Computed values

1. MnNi9Ga2 (P4/mmm, tetragonal): r²SCAN total magnetic moment per atom 0.6 μB per atom
2. NaYIrO4 (Amm2, orthorhombic): r²SCAN (remark: the crystal is unstable) reaction energy for O2 evolution 2.48 eV per molecule
3. NbMo3B4 (Amm2), (211) surface: BEEF-vdW, on RPBE's structures H adsorption energy (BEEF-vdW) -0.41 eV, adsorption energy ΔE_ads of CO calculated with the BEEF-vdW functional -1.48 eV, BEEF-vdW adsorption energy of H relative to that of CO 1.07 eV
4. Sr2CaAlO4F(111) (Fmmm, orthorhombic): r²SCAN specific surface energy 0.9 J m-2
5. Ra5Ta4O15(0001) (P-3m1, trigonal): r²SCAN specific surface energy 0.6 J m-2
6. SnNbTe6 (C2/m, monoclinic): r2SCAN+rVV10 cell volume per atom 30 Å³/atom
7. Sn2P2Se6(10-3) (Pc, monoclinic): r2SCAN+rVV10 specific surface energy 0.3 J m-2
8. MgCd2Te2S (Cmc21): r2SCAN+rVV10 calculated density 4.90 g/cc, energy above the lowest-energy combination of other phases 91 meV per atom, cohesive energy of the solid 2.91 eV atom⁻¹
9. Rb7Na4AgCe4F24 (P1, triclinic): r2SCAN+U (remark: the magnetic order is undecided) total magnetic moment per atom 0.1 μB per atom
10. Sc2Ni4Ga3 (Cmce, orthorhombic): r²SCAN cell volume per atom 14 Å³/atom
11. CaGa2B2O7 (Cmcm, orthorhombic): r²SCAN ε_∞ (r2SCAN) 3.05
12. realgar (As4S4) (P21/c, monoclinic), (10-2) slab: r2SCAN+rVV10 specific surface energy 0.2 J m-2
13. ZrNi4As2 (P42/mnm): r²SCAN formation energy per atom -0.6 eV atom⁻¹
14. LuPdIn (P-62m): r²SCAN formation energy per atom -0.9 eV atom⁻¹
15. KAgO (I4/mmm, tetragonal): r²SCAN G 14 GPa, E 37 GPa
16. PrAsTe (Pnma, orthorhombic): r2SCAN+rVV10 formation energy per atom -1.4 eV atom⁻¹
17. FeCo8 (I4/mmm, tetragonal): r²SCAN elongation of the equilibrium morphology 1.04, particle flatness (Wulff model) 1, Wulff area ratio A_{hkl}/A_total for the dominant form 43 %, weighted surface energy of the Wulff shape 2.528 J m-2, ΔE_f (5 nm particle) 0.211 eV atom⁻¹, sphericity of the Wulff shape 0.96
18. monoclinic Ag2CO3: r2SCAN+rVV10 cell volume per atom 12 Å³/atom; vs expt.: volume 12.57 Å³/atom (diffraction)
19. Heusler Cu2HfAl(221): r²SCAN specific surface energy 2.0 J m-2
20. Pd4AuB(31-2) (C2/m, monoclinic): r²SCAN (remark: on (31−2), with the saddle 0.49 eV below the gas) r2SCAN E_act for surface dissociation of H2S (gas-phase initial state) 0.00 eV
21. ScWOs (Cmcm, orthorhombic): r2SCAN+rVV10 calculated density 13.46 g/cc, energy above the lowest-energy combination of other phases 31 meV per atom, cohesive energy of the solid 7.33 eV atom⁻¹, DOS at the Fermi level 0.77 per eV per atom
22. RbVN2 (I-42d, tetragonal): HSE06 calculated energy gap 1.4 eV
23. Ti2Ta3Mo4 (P-3m1), (0001) surface: r²SCAN specific surface energy 2.8 J m-2
24. spinel ZnGa2O4(100) (Fd-3m, cubic): GGA-PBEsol valence band maximum below the vacuum level 6.2 eV
25. ZnTe (F-43m, cubic), V_Zn⁰ defect, Zn-rich regime: r2SCAN+rVV10 energy of formation 2.5 eV
26. La3ZrSb5 (P63/mcm): r2SCAN+rVV10 calculated density 7.24 g/cc, energy above the lowest-energy combination of other phases -16 meV per atom, cohesive energy of the solid 4.88 eV atom⁻¹, DOS at the Fermi level 0.35 per eV per atom
27. Lu17Al6WO36 (P1, triclinic): PBE0 (remark: the magnetic order is undecided) maximum atomic magnetic moment μ_max 1.45 μB, net magnetization 0.05 T
28. Cu2HgSiS4 (Pmn21, orthorhombic), Pd_Cu defect: the study of a defect (r2SCAN, against HSE06's band edges) E_form (mid-gap Fermi level, growth conditions favoring the defect) 1.18 eV
29. Ca7ZnSn16O40 (Fmm2, orthorhombic): HSE06 total magnetic moment per atom 0.0 μB per atom
30. MgGa2SiN4 (I-42m, tetragonal), Si_Mg defect: a hydrogen-like model (on r2SCAN's band mass) (remark: a hydrogen-like estimate) donor level below the CBM (HSE06) 0.05 eV, HSE06 depth of the defect's deepest level from the nearer band edge 0.19 eV
31. BaIn2Te4 (Cccm, orthorhombic): r²SCAN G 13 GPa, E 32 GPa
32. Bi2S3 (R-3m, rhombohedral): QSGW with the vertex E_g (QSGW with vertex corrections) 1.21 eV, lowest direct QP bandgap (QSGW incl. vertex correction) 1.21 eV; vs expt.: Bi2S3 (Pnma): band gap 1.3 eV (298 K), smallest direct gap 1.7 eV (electrodeposited film)